Computed values

We ran r²SCAN on UZnBa2O6 (space group Fm-3m) and found that its calculated largest energy gap near the Fermi level is 1.949 eV and its calculated highest occupied to lowest unoccupied eigenvalue gap is 1.949 eV. We ran HSE06 on Ag substituting for Ni (site 2 of 3) in Ba6Ni5O15 (space group R32) (1 in 5) (remark: doubtful) and found that its calculated largest energy gap near the Fermi level is 1.780 eV. We ran r²SCAN+rVV10 on a neutral Te vacancy (VTe) in Hf2Se3Te (space group Pm) (periodic cell with 24 atoms) and found that its calculated largest energy gap near the Fermi level is 1.025 eV and its calculated highest occupied to lowest unoccupied eigenvalue gap is 0.000 eV. We ran PBE0 on SnSb4Se7 (space group P-3m1) (remark: doubtful) and found that its calculated largest energy gap near the Fermi level is 0.835 eV and its calculated highest occupied to lowest unoccupied eigenvalue gap is 0.835 eV. When a neutral N vacancy in ZrNbNO3 (space group P21) (24-atom cell) is calculated with r²SCAN0 (remark: doubtful), the calculated largest energy gap near the Fermi level is 2.048 eV. We ran HSE06 on a Co dopant on a Mg site (CoMg) (4-fold site) in Mg2SiO4 (space group Cmc21) (substitution level 1/12) and found that its calculated largest energy gap near the Fermi level is 5.091 eV, its calculated highest occupied to lowest unoccupied eigenvalue gap is 5.091 eV, its net spin magnetization integrated over the cell is 3 μB and its largest local magnetic moment (spin contribution) is 2.669 μB. Experiment gives undoped Mg2SiO4 (Pnma) an optical gap of 8.4 eV (optical absorption and reflectivity). We ran RS-DDH on Ga2InP2Sb (space group Cm) and found that its calculated largest energy gap near the Fermi level is 1.018 eV and its calculated highest occupied to lowest unoccupied eigenvalue gap is 1.018 eV. When Ga2In3P4As (space group I-4m2) is calculated with HSE06, the calculated largest energy gap near the Fermi level is 1.375 eV and the calculated highest occupied to lowest unoccupied eigenvalue gap is 1.375 eV. When neutral interstitial O (O_{i}) in stillwellite-type PbBPO5 (periodic cell with 24 atoms) is calculated with HSE06, the calculated largest energy gap near the Fermi level is 5.589 eV and the calculated highest occupied to lowest unoccupied eigenvalue gap is 5.589 eV. When a neutral Na vacancy (VNa) in Bi2LaLi2Na (space group C2/m) (periodic cell with 24 atoms) is calculated with r²SCAN, the calculated largest energy gap near the Fermi level is 0.655 eV and the calculated highest occupied to lowest unoccupied eigenvalue gap is 0.000 eV. We ran r²SCAN on Cd3Mg3S5Se (space group Pm) and found that its calculated largest energy gap near the Fermi level is 2.061 eV and its calculated highest occupied to lowest unoccupied eigenvalue gap is 2.061 eV. We ran DD-RSH-CAM on a N dopant on an O site (NO) in HHgOF (space group P212121) (substitution level 1/8) (remark: doubtful) and found that its calculated largest energy gap near the Fermi level is 3.366 eV. When Hg3SnSe4 (space group I-42m) is calculated with HSE06, the calculated largest energy gap near the Fermi level is 0.731 eV and the calculated highest occupied to lowest unoccupied eigenvalue gap is 0.731 eV. When Sb substituting for Se in Al4C2SSe (space group I-4) (1 in 8) is calculated with HSE06, the calculated largest energy gap near the Fermi level is 0.879 eV, the calculated highest occupied to lowest unoccupied eigenvalue gap is 0.614 eV, the net spin magnetization integrated over the cell is 1 μB and the largest local magnetic moment (spin contribution) is 0.265 μB. We ran HSE06 on SnGeTe2 (space group C2) and found that its calculated largest energy gap near the Fermi level is 0.432 eV and its calculated highest occupied to lowest unoccupied eigenvalue gap is 0.432 eV. We ran evGW@r²SCAN on a neutral Al antisite on the In site (AlIn) (site 1 of 2) in Al3GaIn2P6 (space group C2) (periodic cell with 36 atoms) and found that its calculated largest energy gap near the Fermi level is 2.231 eV and its calculated highest occupied to lowest unoccupied eigenvalue gap is 2.231 eV.